Calculations on Mg$_2$ZnCdO$_4$ (P-4m2, #115) (-1% [110] uniaxial strain) with PBEsol yield an electron effective mass of 0.24 m₀. Calculations on HfZr$_2$TiO$_8$ (I-42m, #121) with PBEsol yield a frequency of the lowest Γ-point optical mode (negative values denote imaginary frequencies) of 100.9 cm⁻¹. Calculations on ordered SnSe$_{0.5}$Te$_{1.5}$ (P3m1, #156) with rev-vdW-DF2 yield a density of states N(E) averaged over approximately E$_F$ ± 0.2 eV of 0.564 states/eV per atom. Calculations on PbGeTi$_2$O$_6$ (P4/mmm, #123) with PBE (remark: doubtful: it includes the strain energy of another functional's geometry) yield a formation energy from the elements of -2.10 eV/atom. Calculations on a sheet of Al4TeSe2S with PBE+D4 (remark: doubtful) yield an E$_{vac}$ − E$_{CBM}$ of 3.78 eV. With PBE, we obtain for lithium gallate (LiGaO$_2$) (P4/mmm, #123) a formation energy from the elements of -1.78 eV/atom. With PBEsol, we obtain for Ni$_5$CuAl$_6$ (Cmmm, #65) (applied [001]–[100] shear of +1.2%) a density of states N(E) averaged over approximately E$_F$ ± 0.4 eV of 0.345 states/eV per atom, a strain energy per atom of 0.671 meV per atom and a τ$_{shear}$ of 1.485 GPa. Measurements on Sn (I41/amd) find a volume of 27.06 Å³/atom (298 K, diffraction). With GFN1-xTB (tight binding), we obtain for Sn (Pm-3m) (started as Pm-3m) a mean atomic volume of 24.4 Å³ per atom. Calculations on GeSi$_5$ (I-4m2, #119) (-1.5% biaxial strain in (110), no Poisson relaxation) with PBEsol (remark: without LO-TO splitting) yield a top zone-centre optical mode of 513 cm⁻¹. With SevenNet-0 (machine-learned potential), we obtain for HfWO$_5$ (Pmc2$_1$, #26) a mean atomic volume of 20.0 Å³ per atom. With GFN1-xTB (tight binding), we obtain for C5Si7 (Cm) (remark: without LO-TO splitting) a top zone-centre optical mode of 1458 cm⁻¹. Calculations on HfTiSi2 (Pmmm) with LAK (remark: doubtful: it includes the strain energy of another functional's geometry) yield a formation energy from the elements of -0.32 eV/atom.